{"compound": "GaNbO4", "space_group": "F-43m", "method": "DFT (PBEsol)", "atomic volume [Å³ per atom]": 25, "experiment": "GaNbO4 (C2): volume 12.59 Å³/atom (diffraction)"}
{"compound": "Ni3O4", "space_group": "Cmmm", "method": "HSE06 hybrid DFT", "remark": "not the ground state; doubtful: it relaxed to a cell whose proportions differ from the given one's by over 8%", "atomic volume [Å³ per atom]": 10}
{"compound": "ordered CdSnP1.5Sb0.5", "space_group": "C2", "system": "biaxially strained by +4.5% in the (010) plane", "method": "PET-OMat-S (machine-learned potential)", "atomic volume [Å³ per atom]": 30}
{"compound": "DyIrSi3", "space_group": "I4mm", "system": "uniaxial strain ∥ [100]: +2%", "method": "PET-OMat-S (machine-learned potential)", "atomic volume [Å³ per atom]": 17}
{"compound": "La6Sb3Se2S", "space_group": "C2/m", "method": "r2SCAN meta-GGA", "atomic volume [Å³ per atom]": 32}
{"compound": "TaW2Mo", "space_group": "Immm", "system": "at 4 GPa", "method": "DFT-LDA", "atomic volume [Å³ per atom]": 16}
{"compound": "ordered Ge0.25Sn0.625Si0.125", "space_group": "Cmm2", "system": "biaxially strained by +1.5% in the (001) plane", "method": "r2SCAN meta-GGA", "atomic volume [Å³ per atom]": 32}
{"compound": "Pb2CdSnTe4", "space_group": "P2/m", "method": "BEEF-vdW", "atomic volume [Å³ per atom]": 34}
{"compound": "In2Ga6Se7S", "space_group": "P3m1", "system": "-0.5% biaxial strain in the (0001) plane", "method": "PET-MAD-S 1.6+D3(BJ) (machine-learned potential)", "atomic volume [Å³ per atom]": 25}
{"compound": "BeCdGe2As4", "space_group": "I-4", "system": "uniaxial strain ∥ [001]: -2%", "method": "PET-OMat-S (machine-learned potential)", "atomic volume [Å³ per atom]": 23}
{"compound": "Ti3AlCN", "space_group": "P-3m1", "method": "r2SCAN+SOC", "atomic volume [Å³ per atom]": 12}
{"compound": "ordered LiAl0.5In0.5Se2", "space_group": "I-4", "method": "DFT-LDA", "atomic volume [Å³ per atom]": 23}
{"compound": "Sr2AlO4", "space_group": "I4/mmm", "method": "AM05", "atomic volume [Å³ per atom]": 13}
{"compound": "ordered Mg0.4Zn0.6O", "space_group": "I-4m2", "system": "under an applied pressure of 1.5 GPa", "method": "PET-OMAD-S+D3(BJ) (machine-learned potential)", "atomic volume [Å³ per atom]": 12}
{"compound": "CsTe", "space_group": "Pbam", "method": "DFT (PBEsol)", "atomic volume [Å³ per atom]": 43}
{"compound": "Au2CdSnS3Te", "space_group": "Cm", "method": "WC", "atomic volume [Å³ per atom]": 25}